First-principles data

AlSiP (R3m) / r2SCAN meta-GGA / hydrostatic pressure coefficient of the energy gap -10.6 meV/GPa / calculated bandgap volume deformation potential αV 0.96 eV / calculated logarithmic volume derivative of the minimum direct bandgap -3.43 eV / bulk modulus under hydrostatic loading 90.6 GPa
CuRhSiS4 (Imma) / r2SCAN meta-GGA / hydrostatic pressure coefficient of the energy gap 8.8 meV/GPa / calculated bandgap volume deformation potential αV -1.01 eV / calculated logarithmic volume derivative of the minimum direct bandgap -0.17 eV / bulk modulus under hydrostatic loading 115 GPa
rhombohedral CaGa2O6Sn (R-3, rhombohedral) / r2SCAN meta-GGA / hydrostatic pressure coefficient of the energy gap 48.4 meV/GPa / calculated bandgap volume deformation potential αV -5.38 eV / calculated logarithmic volume derivative of the minimum direct bandgap -5.54 eV / bulk modulus under hydrostatic loading 111 GPa
triclinic CaCrO7P2 (P-1, triclinic) / r2SCAN+U / hydrostatic pressure coefficient of the energy gap -49.4 meV/GPa / calculated bandgap volume deformation potential αV 3.33 eV / calculated logarithmic volume derivative of the minimum direct bandgap 3.62 eV / d(log moment)/d(log volume) 0.05 / bulk modulus under hydrostatic loading 67.4 GPa
orthorhombic BBaF5 (Pmn21, orthorhombic) / r2SCAN meta-GGA / hydrostatic pressure coefficient of the energy gap 144 meV/GPa / calculated bandgap volume deformation potential αV -6.92 eV / calculated logarithmic volume derivative of the minimum direct bandgap -7.32 eV / bulk modulus under hydrostatic loading 48.2 GPa
orthorhombic BiCu3FeO12Sr3Y2 (Amm2, orthorhombic) / r2SCAN+U / hydrostatic pressure coefficient of the energy gap 0.0 meV/GPa / calculated bandgap volume deformation potential αV 0.00 eV / d(log moment)/d(log volume) 0.13 / bulk modulus under hydrostatic loading 125 GPa
inverse spinel magnesium orthostannate (Imma, orthorhombic) / r2SCAN meta-GGA / hydrostatic pressure coefficient of the energy gap 37.6 meV/GPa / calculated bandgap volume deformation potential αV -5.49 eV / calculated logarithmic volume derivative of the minimum direct bandgap -5.55 eV / bulk modulus under hydrostatic loading 146 GPa
tetragonal BeMgTe2 (P-4m2, tetragonal) / r2SCAN+rVV10 / hydrostatic pressure coefficient of the energy gap -34.4 meV/GPa / calculated bandgap volume deformation potential αV 1.64 eV / calculated logarithmic volume derivative of the minimum direct bandgap 1.64 eV / bulk modulus under hydrostatic loading 47.8 GPa
tetragonal GeS5Sr4 (I4, tetragonal) / r2SCAN+rVV10 / hydrostatic pressure coefficient of the energy gap -89.8 meV/GPa / calculated bandgap volume deformation potential αV 4.55 eV / calculated logarithmic volume derivative of the minimum direct bandgap 2.81 eV / bulk modulus under hydrostatic loading 50.7 GPa
triclinic NaFe2(SO3)2(OH)·H2O (P-1, triclinic) / r2SCAN+U+rVV10 / hydrostatic pressure coefficient of the energy gap -64.5 meV/GPa / calculated bandgap volume deformation potential αV 2.80 eV / calculated logarithmic volume derivative of the minimum direct bandgap 0.79 eV / d(log moment)/d(log volume) 0.02 / bulk modulus under hydrostatic loading 43.4 GPa
monoclinic GdO12P4Rb (P21/c, monoclinic) / r2SCAN meta-GGA / hydrostatic pressure coefficient of the energy gap 109 meV/GPa / calculated bandgap volume deformation potential αV -6.39 eV / calculated logarithmic volume derivative of the minimum direct bandgap -6.46 eV / d(log moment)/d(log volume) 0.00 / bulk modulus under hydrostatic loading 58.7 GPa
trigonal LaO6RuSb (P312, trigonal) / r2SCAN meta-GGA / hydrostatic pressure coefficient of the energy gap -3.0 meV/GPa / calculated bandgap volume deformation potential αV 0.42 eV / calculated logarithmic volume derivative of the minimum direct bandgap 0.42 eV / d(log moment)/d(log volume) 0.10 / bulk modulus under hydrostatic loading 139 GPa
trigonal MoSSe3W (P3m1, trigonal) / r2SCAN+rVV10 / hydrostatic pressure coefficient of the energy gap -15.6 meV/GPa / calculated bandgap volume deformation potential αV 0.62 eV / calculated logarithmic volume derivative of the minimum direct bandgap -1.47 eV / bulk modulus under hydrostatic loading 39.5 GPa
monoclinic AlFNaO4P (C2/c, monoclinic) / r2SCAN meta-GGA / hydrostatic pressure coefficient of the energy gap 74.4 meV/GPa / calculated bandgap volume deformation potential αV -8.61 eV / calculated logarithmic volume derivative of the minimum direct bandgap -8.61 eV / bulk modulus under hydrostatic loading 116 GPa
cotunnite-type MnF2 (Pnma) / r2SCAN+U / hydrostatic pressure coefficient of the energy gap 55.8 meV/GPa / calculated bandgap volume deformation potential αV -4.44 eV / calculated logarithmic volume derivative of the minimum direct bandgap -4.54 eV / d(log moment)/d(log volume) 0.07 / bulk modulus under hydrostatic loading 79.6 GPa; vs experimental value: MnF2 (rutile, P42/mnm): bulk modulus = 88.47 GPa (300 K, isothermal, Hill average of single-crystal constants, pulse ultrasonic)
Ag6Ge2O7 (P21) / r2SCAN meta-GGA / hydrostatic pressure coefficient of the energy gap 5.1 meV/GPa / calculated bandgap volume deformation potential αV -0.34 eV / calculated logarithmic volume derivative of the minimum direct bandgap 0.87 eV / bulk modulus under hydrostatic loading 66.7 GPa
groatite (CaH2Mn2NaO12P3) / r2SCAN+U / hydrostatic pressure coefficient of the energy gap 3.6 meV/GPa / calculated bandgap volume deformation potential αV -0.31 eV / calculated logarithmic volume derivative of the minimum direct bandgap -1.07 eV / d(log moment)/d(log volume) 0.02 / bulk modulus under hydrostatic loading 87.5 GPa
Y2W2O9 (P21/c) / r2SCAN meta-GGA / hydrostatic pressure coefficient of the energy gap 15.4 meV/GPa / calculated bandgap volume deformation potential αV -2.10 eV / calculated logarithmic volume derivative of the minimum direct bandgap -2.15 eV / bulk modulus under hydrostatic loading 136 GPa
triclinic Cd2CP2O6Cl2·5H2O (P-1, triclinic) / r2SCAN+rVV10 / hydrostatic pressure coefficient of the energy gap 49.5 meV/GPa / calculated bandgap volume deformation potential αV -1.37 eV / calculated logarithmic volume derivative of the minimum direct bandgap -1.99 eV / bulk modulus under hydrostatic loading 27.7 GPa
cubic HfRaS3 (Pm-3m, cubic) / r2SCAN+rVV10 / hydrostatic pressure coefficient of the energy gap -19.3 meV/GPa / calculated bandgap volume deformation potential αV 1.61 eV / calculated logarithmic volume derivative of the minimum direct bandgap 2.50 eV / bulk modulus under hydrostatic loading 83.4 GPa
monoclinic Al12B4FeMg3O36Si4 (Pm, monoclinic) / r2SCAN+U / hydrostatic pressure coefficient of the energy gap -5.5 meV/GPa / calculated bandgap volume deformation potential αV 0.83 eV / calculated logarithmic volume derivative of the minimum direct bandgap 0.83 eV / d(log moment)/d(log volume) 0.00 / bulk modulus under hydrostatic loading 150 GPa
Cs2Cu2P6O18·8H2O (P-1) / r2SCAN meta-GGA / hydrostatic pressure coefficient of the energy gap -62.5 meV/GPa / calculated bandgap volume deformation potential αV 1.36 eV / calculated logarithmic volume derivative of the minimum direct bandgap 1.36 eV / bulk modulus under hydrostatic loading 21.7 GPa
Ba4TiP4 (P42/nmc) / r2SCAN+rVV10 / hydrostatic pressure coefficient of the energy gap -26.2 meV/GPa / calculated bandgap volume deformation potential αV 1.16 eV / calculated logarithmic volume derivative of the minimum direct bandgap 1.17 eV / bulk modulus under hydrostatic loading 44.3 GPa
tetragonal dimagnesium titanate (Mg2TiO4) (P4122, tetragonal) / r2SCAN meta-GGA / hydrostatic pressure coefficient of the energy gap 6.4 meV/GPa / calculated bandgap volume deformation potential αV -1.03 eV / calculated logarithmic volume derivative of the minimum direct bandgap -1.03 eV / bulk modulus under hydrostatic loading 160 GPa; vs experimental value: Mg2TiO4 (cubic inverse spinel, Fd-3m): bulk modulus = 152 GPa (ultrasonic measurements)